First-principles data

Ge1 Se1 Ti2 [Pmma, orthorhombic] by r²SCAN+rVV10 → mean atomic volume 17.7 A^3/atom
CaSc2O4 [Fd-3m] by r2SCAN → mean atomic volume 13.3 A^3/atom; vs lab value: CaSc2O4 (Pnma): volume 12.20 Å³/atom (diffraction)
Cu1 La1 Te2 [P3m1, trigonal] by r²SCAN+rVV10 → mean atomic volume 30.3 A^3/atom
Mn4NiBiTe [Ima2] by r2SCAN → mean atomic volume 19.5 A^3/atom